[r²SCAN] Li3N (space group #191), +2% biaxial strain in the (0001) plane, other dimensions held: static dielectric constant = 10.5 [expt.: unstrained Li3N (P6/mmm): static permittivity 10.5 (in the basal plane, infrared reflectivity)]
[GGA-PBEsol] MgZn2O3 (space group P3m1) (remark: doubtful): static dielectric constant = 8.4
[r²SCAN] ReRbO4 (space group #88), +3% biaxial strain in the (100) plane: static dielectric constant = 5.0
[GGA-PBEsol] MgMoN2 (space group P63/mmc), +1.5% biaxial strain in the (0001) plane: static dielectric constant = 16.1
[GGA-PBEsol] HfZrO4 (space group Cmmm): static dielectric constant = 30.3 [expt.: Hf0.5Zr0.5O2 (alloy, mixed orthorhombic/tetragonal): static permittivity 61 (298 K, 10 nm ALD film, oxygen-deficient (0.1 s ozone dose), 1 kHz, zero bias, small-signal capacitance)]
[GGA-PBEsol] Li2Ta2SeTe3 (space group P3m1) (remark: doubtful): static dielectric constant = 18.3
[GGA-PBEsol] KIBr2 (space group #194): static dielectric constant = 5.9
[GGA-PBEsol] ZrAl2PbO6 (space group #38): static dielectric constant = 22.2
[GGA-PBEsol] SnGeO3 (space group #63) (remark: doubtful): static dielectric constant = 23.8
[GGA-PBEsol] TiMg2O4 (space group #122): static dielectric constant = 8.6 [expt.: TiMg2O4 (Fd-3m): static permittivity 16 (ceramic)]
[r2SCAN+D4] C4H6O2Te2 (space group #2): static dielectric constant = 4.6
[GGA-PBEsol] InRhNbLi (space group #216) (remark: doubtful): static dielectric constant = 40.6
[r2SCAN+D3(BJ)] scheelite NbLuO4: static dielectric constant = 21.0 [expt.: NbLuO4 (C2/c): static permittivity 17.4 (ceramic, microwave frequency (GHz))]
[GGA-PBEsol] Na9PTe3 (space group #221) (remark: doubtful): static dielectric constant = 13.7
[GGA-PBEsol] CoRbO2 (space group #194) (remark: doubtful): static dielectric constant = 12.1
[GGA-PBEsol] Ag2BiSbO4 (space group C2) (remark: doubtful): static dielectric constant = 12.7
[SOGGA] BaKSb (space group #216) (remark: doubtful): static dielectric constant = 9.8
[GGA-PBEsol] PbPdTi (space group #216) (remark: doubtful): static dielectric constant = 31.9
[GGA-PBEsol] YInAl2O6 (space group Cm): static dielectric constant = 53.9
[GGA-PBEsol] ordered Ge0.5Si2.5N4 (space group #216): static dielectric constant = 12.5
[LDA] AuCa2O2Cl (space group #166): static dielectric constant = 8.8
[GGA-PBEsol] ordered Mg0.25Zn0.75O (space group #6), +1.5% uniaxial strain along [001] (remark: doubtful): static dielectric constant = 8.8
[GGA-PBEsol] HfLi2F6 (space group #162), at 9 GPa: static dielectric constant = 8.5
[GGA-PBEsol] BaMg2Si2O7 (space group C2/c), +1% uniaxial strain along [100]: static dielectric constant = 10.2
[GGA-PBEsol] Ti2SiGeO8 (space group I-4m2): static dielectric constant = 29.0
[r²SCAN] ordered Hg0.25Zn0.75S (space group #156), -1% biaxial strain in the (0001) plane (remark: doubtful): static dielectric constant = 10.7
[GGA-PBEsol] Si2CO6 (space group #5), +0.5% biaxial strain in the (001) plane: static dielectric constant = 5.6
[GGA-PBEsol] Al6ScBN8 (space group #156): static dielectric constant = 13.6
[GGA-PBEsol] SrBaSTe (space group #160): static dielectric constant = 13.1
[GGA-PBEsol] Rb3SiTe3 (space group #12): static dielectric constant = 8.6
[GGA-PBEsol] AgSrBaAs (space group #216) (remark: doubtful): static dielectric constant = 56.5
[GGA-PBEsol] alpha-cristobalite SiO2: static dielectric constant = 4.0 [expt.: static permittivity 3.81 (cristobalite, ceramic, microwave frequency)]